Task: estimate the DFT (PBEsol) result for the (001) surface of InCl in Cmcm (13.4 Å film).
Answer: calculated band-gap energy 1.44 eV

Task: estimate the SCAN result for tin substituting for phosphorus (site 1 of 2) in Al$_3$AsP$_2$ in #156 (substituted fraction x = 1/18).
Answer: calculated largest spacing between adjacent energy levels near the Fermi level 0.976 eV and calculated gap between the highest occupied and lowest unoccupied levels 0.000 eV

Q: What does r2SCAN meta-GGA give for Fe substituting for Ge in ZnGeN2 in P3m1 (1 in 9) (remark: doubtful: the moment doesn't fit the electron count, so bands are partly filled on this k-mesh)?
A: The net μ$_{spin}$ per cell is 4.256 μB and the largest on-site spin moment is 3.360 μB.

Task: estimate the RPBE result for a 2D sheet of ordered Hf$_{0.6}$Zr$_{0.4}$S$_2$ in #12 (2L).
Answer: calculated direct band gap 1.042 eV

Q: What does r2SCAN+D3(BJ)-ATM give for Cu$_5$Ag$_3$ in #139?
A: The calculated band-gap energy is 0.00 eV.

Task: estimate the rev-vdW-DF2 result for a sheet of SnGeS2Se2 in Pm (1 layer) (remark: doubtful: it includes the strain energy of another functional's geometry).
Answer: formation energy from the elements -0.18 eV atom⁻¹

Task: estimate the DFT (PBEsol) result for a 2H-ZnS(11$\bar{2}$0) slab (d$_{slab}$ = 9.5 Å).
Answer: mean nearest-neighbor separation 2.277 Å, slab thickness d between the centres of the outermost atoms 7.819 Å and shortest interatomic contact 2.233 Å

Q: What does DFT (PBEsol) give for a neutral oxygen vacancy in eta-Zr$_4$Pd$_2$O (28-atom supercell, referenced to the pure elements)?
A: The energy of formation is 6.13 eV.

Q: What does PBE+D3 give for a sheet of GaS in R3m (4 layers)?
A: The cleavage energy is 0.35 J m⁻².

Experimentally, bulk YTiO3 (Pnma) has a band gap of 0.6 eV (single crystal, 4 K, absorption onset).
Task: estimate the DFT (PBE) result for a perovskite YTiO$_3$(1 0 0) slab in #62 (d$_{slab}$ = 5.7 Å).
Answer: calculated band-gap energy 0.26 eV

Q: What does DFT (PBE) give for a neutral cobalt vacancy in Ti$_2$IrCo in #123 (32 atoms/cell)?
A: The near-Fermi-level density of states (DOS, window half-width ≈ 0.4 eV) is 0.853 states/eV per atom, the spin polarization near the Fermi level is -0.23 %, the net μ$_{spin}$ per cell is 2.214 μB and the largest on-site spin moment is 1.193 μB.

Measurements on PtSi (Pnma) find a work function of 5.4 eV (approximate mid-value of reported values).
Task: estimate the DFT (PBE) result for an orthorhombic PtSi(1 0 0) slab in #62 (d$_{slab}$ = 11.3 Å).
Answer: work function Φ 4.97 eV

When VCoSi (Pnma) is measured, the volume is 12.23 Å³/atom (293 K, diffraction).
Q: What does PET-OMat-S (machine-learned potential) give for VCoSi in #216?
A: The atomic volume is 13.3 Å^3/atom.

Task: estimate the DFT (PBEsol) result for tantalum substituting for zirconium in ZrPt$_3$Si$_4$ in #6 (ε$_{biaxial}$ = -3%, strain plane (001) in the ordered-cell basis, doping level 1/4).
Answer: energy of substitution 0.16 eV

Task: estimate the r2SCANh+D4 result for silver substituting for cadmium (3-fold site) in KCd$_4$P$_3$ in #166 (25% Ag doping, -3% biaxial strain in the (0001) plane) (remark: doubtful).
Answer: net μ$_{spin}$ per cell 0.250 μB and largest on-site spin moment 0.068 μB

Q: What does DFT (PBE) give for a SnPb$_2$CGe$_2$(1 0 0) slab in #119 (d$_{slab}$ = 6.2 Å)?
A: The work function Φ is 4.05 eV.

Q: What does PET-MAD-S 1.6+D3(BJ) (machine-learned potential) give for a sheet of SnPtS2Se2 in C2/m (2 layers)?
A: The cleavage energy is 0.34 J m⁻².

Q: What does DFT (PBEsol) give for a 2D sheet of Si$_2$Ge$_2$H (outermost H replaced by Br)?
A: The ionization energy is 5.18 eV.

Q: What does HSE06@PBE give for a sheet of Hf2ZrS2Se4 in Cm (2 layers)?
A: The calculated band-gap energy is 1.32 eV.

In experiments on the (111) surface of CeB6 (Pm-3m), the work function is 3.44 eV (single crystal, (111) face, 300 K, field-emission retarding potential).
Task: estimate the r2SCAN meta-GGA result for a CeB$_6$(1 1 1) slab in #221 (d$_{slab}$ = 4.7 Å) (remark: doubtful).
Answer: work function Φ 4.11 eV

Task: estimate the TPSS result for a neutral oxygen vacancy in quartz (SiO$_2$) in #154 (27-atom cell, O-rich growth conditions) (remark: doubtful: it includes the strain energy of another functional's geometry).
Answer: energy of formation 5.24 eV

Q: What does DFT-LDA give for an ordered In$_{0.5}$Ga$_{0.25}$Al$_{0.25}$Sb(11$\bar{2}$0) slab in #156 (d$_{slab}$ = 11.2 Å) (remark: doubtful: it includes the strain energy of another functional's geometry)?
A: The specific surface energy is 0.51 J m⁻².

Q: What does DFT (PBEsol) give for a Zn$_6$TeS$_2$Se$_3$(1 0 0) slab in #5 (d$_{slab}$ = 6.0 Å)?
A: The ionization energy is 5.41 eV.

Task: estimate the r2SCAN meta-GGA result for antimony substituting for manganese in MnS in #166 (substituted fraction x = 1/14).
Answer: energy of substitution 3.76 eV